Calculated properties

According to HSE, a Ge_W center in hP12-WB2 (P6_3/mmc, no. 194) (substituted fraction x = 1/16) has a density of electronic states g(E) within roughly 0.4 eV on either side of the Fermi level of 0.252 states/eV per atom.
According to HSE06+D3(BJ), Ag substituting for Ga (site 1 of 2) in gamma-GaSe (R3m) (1 in 14) has a theoretical largest eigenvalue gap in the neighborhood of the Fermi level of 0.877 eV and a theoretical occupied-unoccupied gap of 0.357 eV. In experiments on undoped GaSe (R3m), the band gap is 2.1 eV (Photoluminescence).
At the r²SCAN+rVV10 level, the RhCo2Pt (100) surface (I-4m2, no. 119) (7.4 Å slab) shows a magnetic moment per atom of 1.40 μB per atom.
According to HSE, In2Ge2O7 (Fd-3m) has a theoretical largest eigenvalue gap in the neighborhood of the Fermi level of 3.155 eV and a theoretical occupied-unoccupied gap of 3.155 eV. As measured, In2Ge2O7 (C2/m) has a band gap of 4.43 eV.